Calculated properties

Within vdW-DF-cx, Zr3TiN4 in Pm-3m, cubic is found to have an E_f of -1.95 eV atom⁻¹. Within PBEsol, antifluorite potassium selenide (remark: doubtful) is found to have a reciprocal of the direction-averaged inverse hole effective mass of 2.796 m0. BaMg2Sb2 in P-3m1 (at 1.5 GPa) was studied in PBEsol, where its lowest optical-branch frequency at the BZ center (negative for an imaginary mode) equals 72.69 cm^-1, its orientation-averaged phonon thermal conductivity at 300 K equals 7.627 W/m-K, its 300 K lattice thermal conductivity (LTC) transverse to the c axis equals 7.756 W/m-K, its lattice thermal conductivity in the c direction at 300 K equals 7.370 W/m-K and its Tr(κL)/3 at 300 K with zero isotopic mass variance equals 7.784 W/m-K. B2 VRu (+3.6% shear, axes [001] and [110]) was studied in PBEsol, where its N(E) within ~0.2 eV of EF equals 1.538 states/eV per atom, its ⟨vF⟩ equals 3.105 10⁵ m/s, its ħω_p (directional average) equals 5.980 eV, its direction-averaged ρλ equals 5.037 10⁻¹⁶ Ω m², its strain energy per atom equals 6.112 meV per atom and its tangential stress equals 4.144 GPa. YScGaN3 in P3m1, trigonal was studied in PBEsol, where its static dielectric constant equals 50.7. Nb2TiC3 in P-3m1, trigonal was studied in PBEsol, where its average volume per atom equals 10.7 Å³ per atom. Within r2SCAN, hcp silver is found to have a lowest optical-branch frequency at the BZ center (negative for an imaginary mode) of 68.24 cm^-1. AlB2-type hafnium diboride was studied in PBEsol (remark: without LO-TO splitting), where its highest Γ-point phonon frequency equals 822 cm^-1. pyrite-type MgSe2 was studied in BLYP, where its reciprocal of the direction-averaged inverse hole effective mass equals 0.820 m0. Within PBE, O3-NaCoO2 in R-3m is found to have an E_f of -1.30 eV atom⁻¹. rock-salt BaTe in Fm-3m (+2% biaxial strain in the (110) plane, other dimensions held) was studied in WC, where its reciprocal of the direction-averaged inverse hole effective mass equals 0.381 m0. Within PBEsol, CsCl in R-3m is found to have a unit-cell parameter a of 5.756 Å, a lattice parameter c of 7.054 Å, a ρ_calc of 4.143 g/cm3, an average distance from each atom to its closest neighbor of 3.525 Å and an average nearest-neighbor distance around Cs (CN = 8) of 3.526 Å. As measured, CsCl (phase not stated) has a density of 3.988 g/cm³ (cubic). Within PBEsol, BAlPSb in P3m1 is found to have an average volume per atom of 19.3 Å³ per atom. Within PET-OMAD-S (machine-learned potential), indium antimonide (InSb) is found to have a GH of 23.44 GPa, an E_Hill of 60.59 GPa, a single-crystal elastic constant C11 of 69.50 GPa, a single-crystal elastic constant C12 of 38.18 GPa, a single-crystal elastic constant C44 of 30.72 GPa and a ν (Hill average) of 0.292. In experiments on it, the shear modulus is 23 GPa (isotropic average), the Young's modulus is 61.9 GPa (zincblende, isotropic polycrystal average), the C11 is 66.08 GPa, the C12 is 36.7 GPa (ZnS type, single crystal, adiabatic), the C44 is 30.2 GPa (cubic, single crystal, 298 K) and the Poisson's ratio is 0.27 (sphalerite). Within revPBE+D3(BJ), hcp Li in P63/mmc (+3% uniaxial strain along [0001], other dimensions held) is found to have an in-plane ρλ product of 8.403 10⁻¹⁶ Ω m² and a ρ0 × λ (∥ c) of 9.996 10⁻¹⁶ Ω m². Ga3AlAs4 in I-42m, tetragonal was studied in PBEsol, where its conduction-band effective mass equals 0.05 m0. Within PBEsol, Ti2CN in R3m (on the lattice of Hf2CN) is found to have a room-temperature resistivity of 28.9 μΩ·cm. MgCdSe2 in R-3m, rhombohedral was studied in PBEsol, where its average volume per atom equals 21.4 Å³ per atom. Within PBEsol, HfV2NbN4 in P-6m2, hexagonal (remark: without LO-TO splitting) is found to have a highest Γ-point phonon frequency of 689 cm^-1. LaPb3 in Pm-3m (at 4 GPa) was studied in r2SCAN+D3(BJ), where its average volume per atom equals 27.8 Å³ per atom. Experimentally, LaPb3 (Pm-3m) at ambient pressure has a volume of 30.16 Å³/atom (diffraction). Nb7Au in Im-3m, cubic was studied in GFN1-xTB (tight binding), where its bulk modulus B0 equals 123 GPa. antifluorite rubidium sulfide in Fm-3m, cubic (at 4 GPa) was studied in PBEsol, where its GH equals 7.44 GPa, its E_Hill equals 20.81 GPa, its single-crystal elastic constant C11 equals 46.52 GPa, its single-crystal elastic constant C12 equals 27.72 GPa and its single-crystal elastic constant C44 equals 6.36 GPa. silicon carbide (SiC) in P3m1, trigonal ((0001)-plane biaxial strain: -0.75%) was studied in r2SCAN+D4, where its average volume per atom equals 10.5 Å³ per atom. Experiment gives unstrained SiC (R3m) a volume of 10.34 Å³/atom (diffraction). B1 lead selenide (at 6 GPa) was studied in PET-OMAD-S (machine-learned potential) (remark: without LO-TO splitting), where its highest Γ-point phonon frequency equals 91 cm^-1. Measurements on PbSe (Fm-3m) at ambient pressure find a zone-centre TO phonon of 5.4 meV, or 43.6 cm⁻¹ (far-infrared reflection). InGaN2 in P-4m2, tetragonal was studied in LDA, where its theoretical band-gap energy equals 0.35 eV. Measurements on In0.5Ga0.5N (alloy, wurtzite, P63mc) find a band gap of 1.75 eV (film, 295 K, optical absorption). CaRu2As2 in I4/mmm, tetragonal was studied in PET-OMAD-S (machine-learned potential), where its single-crystal elastic constant C44 equals 44.61 GPa, its ν (Hill average) equals 0.272, its longitudinal sound velocity vl (polycrystalline) equals 4.915 km s⁻¹, its transverse acoustic velocity vT in polycrystalline form equals 2.750 km s⁻¹ and its Debye temperature from elastic wave velocities equals 349.5 K. Within LDA, zinc-blende CdTe in F-43m (+0.5% biaxial strain in the (001) plane) is found to have a reciprocal of the direction-averaged inverse hole effective mass of 0.119 m0, a strain energy per atom of 0.075 meV per atom and an average in-plane stress (σxx + σyy)/2 (tensile > 0) of 0.214 GPa. When unstrained CdTe (zincblende, F-43m) is measured, the hole mass is 0.66 m_e. Within HSE06@PBE, LaBi2O4Cl in P4/mmm, tetragonal (lattice fixed to that of YBi2O4Cl) is found to have a theoretical Eg^dir of 2.743 eV. As measured, unstrained LaBi2O4Cl (P21/c) has a band gap of 2.79 eV (powder, optical absorption edge). CsCl-type YZn ((001)-plane biaxial strain: -2%) was studied in r2SCAN, where its theoretical band-gap energy equals 0.00 eV. Experimentally, unstrained YZn (Pm-3m) has a band gap of 0 eV (a metal, no gap). Within PBEsol, VZn3 in Pm-3m, cubic (at 8 GPa) is found to have an average volume per atom of 12.7 Å³ per atom. Measurements on VZn3 (Pm-3m) at ambient pressure find a volume of 14.24 Å³/atom (diffraction). AgTaW2 in Cmm2, orthorhombic was studied in PET-OMat-S (machine-learned potential) (remark: doubtful: the cell is unstable against strain in DFT), where its GH equals 33.24 GPa, its E_Hill equals 94.23 GPa, its ν (Hill average) equals 0.418, its longitudinal sound velocity vl (polycrystalline) equals 3.825 km s⁻¹, its transverse acoustic velocity vT in polycrystalline form equals 1.438 km s⁻¹ and its Debye temperature from elastic wave velocities equals 189.1 K. Within PBEsol, B11 TiAg in P4/nmm (+3% biaxial strain in the (001) plane) (remark: doubtful) is found to have an e-ph resistivity at 300 K (I ∥ ab) of 8.711 μΩ·cm, an e-ph resistivity at 300 K (I ∥ c) of 17.90 μΩ·cm, a λ of 0.133 and an electronic mean free path ℓ at 300 K of 20.10 nm.